Calculated properties

[SevenNet-l3i5 (machine-learned potential)] orthorhombic ZnSr2O3 (Immm): VRH shear modulus G = 44.79 GPa, aggregate Young's modulus Y (VRH) = 114.7 GPa, Hill-averaged Poisson ratio = 0.281, longitudinal wave speed c_L in a polycrystal = 5.309 km/s, shear sound speed (polycrystalline) = 2.932 km/s, elastic Debye temperature θ_D = 391.6 K
[r2SCAN] tetragonal MgAg2SiO4 (I-42m): average volume per atom = 12.9 Å³ per atom
[HSE06] Cu2IrZn (P4/mmm) (remark: without LO-TO splitting): highest Γ-point phonon frequency = 234 cm^-1
[r2SCAN] monoclinic Ag2BaSiS3Se (Cm): reciprocal of the direction-averaged inverse hole effective mass = 0.509 m_0
[PBEsol] monoclinic Cd3LiRbO4 (Cm) (remark: doubtful): total (electronic + ionic) dielectric constant = 13.0
[LDA] KAlO2 (P-3m1): average volume per atom = 10.8 Å³ per atom [experiment: KAlO2 (Pbca): volume 14.35 Å³/atom (300 K, diffraction)]
[r²SCAN0] Sb2Se2Te (R3m) (remark: doubtful: the step to a band edge, which was taken from another method's bands, may not hold here): theoretical E_gap = 0.83 eV
[PBEsol] rhombohedral Sn8SSe3Te4 (R-3m): formation energy per atom = -0.37 eV/atom
[BEEF-vdW] tetragonal ZnRu3V2 (P4/mmm), -0.8% uniaxial deformation along [001]: average volume per atom = 13.7 Å³ per atom
[r2SCAN] In6As5N (P31m): largest normal-mode wavenumber at the simulation cell's Brillouin-zone center = 482.9 cm^-1, energy of mixing ΔE_mix (reference states: InN and InAs, both in space group P63mc) = 53.32 meV/atom
[WC] MgZn3Se4 (Pm): theoretical E_gap = 1.36 eV
[revM06] SiP (P-3m1), -1% biaxial strain in the (0001) plane: theoretical E_gap = 2.27 eV [experiment: unstrained SiP (Cmc21): band gap 1.71 eV]
[PET-MAD-S 1.6 (machine-learned potential)] rhombohedral HfSc2N2 (R-3m): average volume per atom = 14.0 Å³ per atom
[PBEsol] body-centered cubic Mo, ε_biax = +1.6% in the (111) plane, all other strains zero: resistivity ρ at 300 K = 6.0 micro-ohm cm [experiment: unstrained Mo (Im-3m): resistivity 5.2 μΩ cm (bulk)]
[r2SCAN] CaGaSi (Pmmm): average volume per atom = 21.4 Å³ per atom
[HSE06] trigonal Al5GaSbAs5 (P3m1) (remark: without LO-TO splitting): highest Γ-point phonon frequency = 391 cm^-1
[CHGNet 0.3.0 (machine-learned potential)] rhombohedral ZnMgSSe (R3m), biaxially strained by -1.5% in the (10-10) plane: average volume per atom = 23.2 Å³ per atom
[PBEsol] MnHgCl2 (C2/m), +1.6% biaxial strain in the (010) plane: average volume per atom = 26.2 Å³ per atom
[MS2] MnRu3Sn8 (P422) (remark: doubtful: it includes the strain energy of another functional's geometry): energy of mixing ΔE_mix (reference states: MnSn2 and RuSn2, both in space group I4/mcm) = -22.51 meV/atom
[r2SCAN] tetragonal SnHgSe2 (P4/mmm): mass density = 7.856 g/cm³, average nearest-neighbor distance ⟨d_NN⟩ = 2.928 angstrom, a = 4.151 angstrom, lattice parameter c = 5.855 angstrom, mean distance between the mercury site and the 6 closest atoms = 2.932 angstrom
[MVS] Mo3B4 (Immm): DOS near E_F (about ±0.2 eV) = 0.433 states/eV per atom
[LAK] hexagonal Al2Ni3Ca (P6/mmm), at p = 2 GPa (remark: doubtful): DOS near E_F (about ±0.2 eV) = 0.382 states/eV per atom
[HSE06] Sc2RuIn (P4/mmm), at 1.5 GPa: average volume per atom = 19.1 Å³ per atom [experiment: Sc2RuIn (P4/mmm) at ambient pressure: volume 19.23 Å³/atom (293 K, diffraction)]
[r2SCAN] orthorhombic Ga2S3 (Imm2), biaxially strained by +0.5% in the (001) plane: average volume per atom = 22.0 Å³ per atom [experiment: unstrained Ga2S3 (Cc): volume 21.34 Å³/atom (294 K, diffraction)]